According to PET-OMAD-S (machine-learned potential), a HfPtSi(110) slab (space group No. 216) (6.5 Å thick layer) has a surface energy σ of 2.14 J/m².

At the DFT-PBEsol level, a freestanding sheet of W4Te5Se3 shows a ΔHf of -0.24 eV/atom.

According to rigid-ion Morse (force field), a ZrO2(100) slab (space group No. 29) (10.5 Å thick layer) has a surface energy σ of 2.40 J/m². In the lab, ZrO2 (phase not stated) shows a mean surface energy of 0.6 J/m².

At the DFT-PBE level, Cu5PdP2As2 (space group No. 42) shows a density of electronic states g(E) within roughly 0.4 eV on either side of the Fermi level of 0.558 states/eV per atom and a mixing enthalpy with respect to Pmm2 Cu3PAs and Pmm2 Pd3PAs of 22.23 meV/atom.

At the SCAN level, the (100) surface of Ti2SiGe (space group C2/m) (8.7 Å film) (remark: doubtful: it includes the strain energy of another functional's geometry) shows a surface energy σ of 1.17 J/m².

At the DFT-PBE level, an α-Ti(0001) slab (space group No. 194) (9.2 Å thick layer) shows a density of electronic states g(E) within roughly 0.2 eV on either side of the Fermi level of 1.766 states/eV per atom.

At the HSE06@PBE level, a Föppl-structure LiO(11-20) slab (4.7 Å thick layer) shows an electron affinity of 1.69 eV.

According to DFT-r2SCAN, a (111)-oriented surface of diamond (C) (hydrogen-terminated film, 16.5 Å thick) has a film thickness t between the outermost non-hydrogen atom centers of 14.88 Å and a minimum interatomic distance excluding H atoms of 1.534 Å.

At the DFT-PBEsol level, Nb2O5 (space group Pmmn) shows an atomic volume of 13.9 A^3/atom. When Nb2O5 (C2/c) is measured, the volume is 11.91 Å³/atom (diffraction).

According to B3LYP, 1T-SnS2 has a calculated Eg (direct) of 2.910 eV. As measured, it has a smallest direct gap of 2.88 eV (CdI2 type (C6), direct transition, optical absorption).

According to DFT-r2SCAN, a trigonal BaSi2(11-20) slab (10.2 Å thick layer) (remark: doubtful: it includes the strain energy of another functional's geometry) has a surface energy σ of 0.48 J/m².

At the r2SCANh level, orthorhombic perovskite SrHfO3 (space group No. 62) shows a calculated bandgap energy of 5.66 eV. When SrHfO3 (Pnma) is measured, the band gap is 6.1 eV (film, spectroscopic ellipsometry).

According to DFT-PBEsol, a (110) film of CoSi2 (about 8 Å thick, with Ti for the outermost Si) has a ⟨dNN⟩ of 2.297 Å, a vertical distance between the top and bottom atoms of 6.115 Å and a distance from a substituted site to the nearest host atom in the film of 2.304 Å.

According to PBE+D3(BJ), a neutral Hf vacancy defect (Vac_Hf) in HfNbSnS6 (space group No. 156) (calculated in a cell of 36 atoms) has a density of electronic states g(E) within roughly 0.4 eV on either side of the Fermi level of 0.487 states/eV per atom.

At the DFT-PBEsol level, a neutral native Ni interstitial (Ni_i) in NiS (space group No. 164) (Ni-rich limit, 36-atom supercell) shows a formation energy E_f of 1.00 eV.

According to DFT-PBE, a Ti2CN(001) slab (space group No. 59) (12.0 Å thick layer) has a vacuum work function of 3.76 eV.